Within RPBE, tetragonal HgBa2FeO4 in P4/mmm (remark: doubtful) is found to have a DOS near EF (about ±0.2 eV) of 0.181 states/eV per atom and a spin polarisation near the Fermi level of -10.67 %.

As measured, Pd2Si (P-62m) has a volume of 13.94 Å³/atom (diffraction). cubic Pd2Si (dipalladium silicide) in Fm-3m was studied in DFT-PBEsol, where its average volume per atom equals 15 Å³ per atom.

Within MACE-MPA-0 (machine-learned potential), orthorhombic TaReMo2P4 in Pmm2 is found to have an average volume per atom of 14 Å³ per atom.

monoclinic AuFeTe2 in Cm ([100] axis strained uniaxially by +4.5%) was studied in DFT-PBEsol, where its average volume per atom equals 27 Å³ per atom.

SnGeS2 in Cmc21 was studied in rev-vdW-DF2, where its formation energy from the elements equals -0.5 eV/atom.

orthorhombic Hf4CN3 in Cmmm ([010] axis strained uniaxially by -0.75%) was studied in DFT-PBEsol, where its maximum first-shell N–neighbour separation r_max equals 2.278 Å and its average lateral strain equals 0.114 %.

Experimentally, ZrO2 (phase not stated) has a band gap of 5.8 eV (gate oxide). orthorhombic ZrO2 (zirconium(IV) oxide) in Pbca was studied in DFT-r2SCAN, where its calculated electronic band gap equals 4.3 eV.

Within DFT-PBEsol, L12 Ni3Mn is found to have a B0 of 203 GPa.

Pb3Sn2O7 in I4/mmm was studied in DFT-PBEsol, where its average volume per atom equals 14 Å³ per atom.

In the lab, unstrained Si3N4 (β, P63/m) shows a static permittivity of 7.9 (ceramic, 298 K). Within DFT-PBEsol, beta-Si3N4 in P63/m (-0.8% biaxial strain in the (0001) plane) is found to have a static dielectric constant ε0 of 8.

tetragonal ZrBrCl in P4/nmm was studied in PET-OMat-S (machine-learned potential) (remark: without LO-TO splitting), where its maximum zone-center phonon frequency (no LO-TO splitting) equals 224 cm⁻¹.

cubic Na3AgO in Pm-3m (-2.4% (001) biaxial strain, out-of-plane dimension fixed) was studied in HSE06@PBE, where its calculated direct band gap equals 1.377 eV.

H4NF Ih (-0.5% biaxial strain parallel to (0001)) was studied in DFT (LDA), where its strain energy equals 0.034 meV/atom and its half-trace of the in-plane stress tensor (compression negative) equals -0.188 GPa.

Within r2SCAN+rVV10, monoclinic SnSi3O8 in C2/m (remark: doubtful: it includes the strain energy of another functional's geometry) is found to have a formation energy from the elements of -2.7 eV/atom.

orthorhombic InGa2P2As in Imm2 ([100] axis strained uniaxially by -2.4%) was studied in DFT-PBEsol, where its strain energy equals 4.773 meV/atom and its applied uniaxial stress (σ > 0 for tension) equals -2.779 GPa.

hexagonal ZrN (zirconium(III) nitride) in P6_3/mmc was studied in DFT-PBE (remark: doubtful), where its mean magnitude of the group velocity on the Fermi surface equals 4.561 10⁵ m/s.

Within PET-OMAD-S (machine-learned potential), orthorhombic Ag6AlSb in Pmm2 ([010] axis strained uniaxially by +1%) is found to have an average volume per atom of 17 Å³ per atom.

Within DFT-r2SCAN, orthorhombic Mg6AuSb in Amm2 (remark: doubtful) is found to have a DOS near EF (about ±0.2 eV) of 0.288 states/eV per atom.

Experimentally, CsNbO3 (P21/c) has a volume of 18.67 Å³/atom (diffraction). Within DFT-PBE, CsNbO3 in P4mm is found to have an average volume per atom of 19 Å³ per atom.

orthorhombic GaAlSb2 in Pmn2_1 was studied in DFT-PBE, where its density equals 4.709 g/cc, its mean nearest-neighbor separation equals 2.688 Å, its unit-cell parameter a equals 4.400 Å, its unit-cell parameter b equals 8.799 Å, its lattice parameter c equals 6.198 Å and its average distance from the Sb site to its 4 nearest neighbors equals 2.691 Å.

Within PET-MAD-S 1.6+D3(BJ) (machine-learned potential), orthorhombic Sb4Se3S3 in Pmn2_1 (-0.8% biaxial strain parallel to (010)) is found to have a strain energy of 0.715 meV/atom and a half-trace of the in-plane stress tensor (compression negative) of -0.529 GPa.

Within DFT-r2SCAN, orthorhombic InGaSe2 in I222 (+1.5% biaxial strain parallel to (001)) is found to have a unit-cell parameter a of 6.657 Å, a unit-cell parameter b of 8.060 Å, a lattice parameter c of 7.932 Å, a density of 5.345 g/cc, a mean nearest-neighbor separation of 2.687 Å and a shortest center-to-vertex distance in the Ga coordination polyhedron of 2.444 Å.

Measurements on AlP (F-43m) find a band gap of 2.45 eV (300 K, indirect absorption edge). cubic aluminum monophosphide was studied in GW (G0W0 from LDA), where its calculated electronic band gap equals 2.4 eV.

Ta2WMoSe8 in Pmm2 (+1.2% biaxial strain in the (010) plane) was studied in DFT (LDA), where its strain energy equals 3.598 meV/atom and its half-trace of the in-plane stress tensor (compression negative) equals 2.356 GPa.